DFT (PBEsol) run on CoPtF6 (R-3, rhombohedral) finished: volume = 12 Å3/atom [measured: volume 12.46 Å³/atom (diffraction)]
HISS run on Na2MoBr6 (R-3, rhombohedral), -3% [11-20] uniaxial strain finished: net magnetization = 0.2 μB per atom
mBEEF run on TiW2CN2 (P3m1, trigonal) (remark: doubtful: the cells may be in different spin or electronic states, so their differences needn't come from the stated change) finished: density of states N(E) averaged over approximately EF ± 0.2 eV = 0.364 states/eV per atom
DFT (PBEsol) run on Ag4Hg2Si2Te5Se3 (P1) finished: E_form = -0.1 eV per atom